{"formula": "ZrTi3Pt4Si4", "sg": "Pm", "case": "neutral Zr-on-Pt antisite (site 2 of 4), 24-atom cell", "xc": "v2-sregTM", "near-Fermi-level density of states (DOS, window half-width ≈ 0.4 eV) [states/eV per atom]": 0.514}
{"formula": "Ca3Ir2Ge4", "sg": "C2/m", "case": "Mn_Ir defect, 1 in 8", "xc": "DFT (r2SCAN)", "near-Fermi-level density of states (DOS, window half-width ≈ 0.4 eV) [states/eV per atom]": 0.409, "spin polarization near EF [%]": -3.70, "cell spin magnetic moment [Bohr magnetons]": 3.648, "largest local magnetic moment (spin contribution) [Bohr magnetons]": 3.793}
{"formula": "W2AlInO8", "sg": "P-3m1", "xc": "DFT (r2SCAN)", "volume [Å^3/atom]": 17.4}
{"formula": "NbV2W3Mo6", "sg": "Cmmm", "xc": "DFT (PBEsol)", "theoretical E_gap [eV]": 0.00}
{"formula": "NaSrTa2O6", "sg": "Cmmm", "case": "neutral Vac_O defect (site 3 of 3), 30-atom cell, from the pure elements", "xc": "DFT (PBEsol)", "remark": "doubtful: a label or description may not fit the structure that was computed", "ΔEf [eV]": 6.59}
{"formula": "ordered HfS1.6Se0.4", "case": "neutral Se_S defect (site 2 of 4) in a sheet, 30-atom cell", "xc": "hybrid DFT (HSE06)", "CBM depth below vacuum [eV]": 4.87}
{"formula": "ordered PbSe0.5Te0.5(100) surface", "sg": "I4_1/amd", "case": "12.6 Å film", "xc": "HISS+SOC", "theoretical E_gap [eV]": 1.08, "observed": "bulk PbSe0.5Te0.5 (alloy, Fm-3m): band gap = 0.3 eV (300 K, optical gap)"}
{"formula": "LaZnIn", "sg": "P31m", "case": "Cd_Zn defect (next to 3 In and 6 La), 1 in 9", "xc": "DFT (PBEsol)", "near-Fermi-level density of states (DOS, window half-width ≈ 0.4 eV) [states/eV per atom]": 0.697}